1. Cd3SnS3Se (space group R3m), on the lattice of Pb3SnS3Se: HSE06 theoretical smallest direct gap 1.235 eV
2. ordered In₀.₂Al₀.₈P (space group Imm2), [100], [001] shear strain component = +6.75%: GW (G₀W₀@r2SCAN) theoretical smallest direct gap 2.193 eV
3. zinc-blende gallium nitride (space group F-43m): PBEsol theoretical smallest direct gap 1.701 eV; vs measured: band gap = 3.27 eV (sphalerite)
4. CuPt-ordered InAlP2 (space group R3m), +2% uniaxial strain along [0001], other dimensions held: HSE06 theoretical smallest direct gap 2.202 eV; vs measured: In0.5Al0.5P (zincblende random alloy, F-43m): smallest direct gap = 2.6 eV (film, low-temperature optical absorption)
5. LaYMo2N6 (space group Pm), +1.2% uniaxial strain along [001]: PBEsol theoretical smallest direct gap 1.144 eV
6. Cu2GaBTe4 (space group I-4), +1% uniaxial strain along [100], other dimensions held: HSE06 theoretical smallest direct gap 1.794 eV
7. Al2S3 (space group Imm2), on the lattice of Al2Se3: PBE0 theoretical smallest direct gap 3.986 eV; vs measured: unstrained Al2S3 (α, P61): band gap = 4.1 eV (300 K)
8. AgB₂CuS₂Se₂ (space group C2), ε_biax = -1.6% in the (010) plane: HSE06 theoretical smallest direct gap 2.895 eV
9. Al₂B₂GaN₅ (space group R3m), ε_biax = -2.25% in the (0001) plane: r²SCAN theoretical smallest direct gap 4.182 eV
10. AuLuO₂ (space group P6₃/mmc), in the unit cell of ScAuO₂: LDA theoretical smallest direct gap 1.857 eV
11. KAsO3 (space group R-3): HSE06 theoretical smallest direct gap 5.380 eV, hole mass (harmonic mean over directions) 3.501 m_e
12. ordered GaP₀.₇₅As₀.₂₅ (space group P3m1), ε_biax = +0.5% in the (11-20) plane: HISS theoretical smallest direct gap 2.143 eV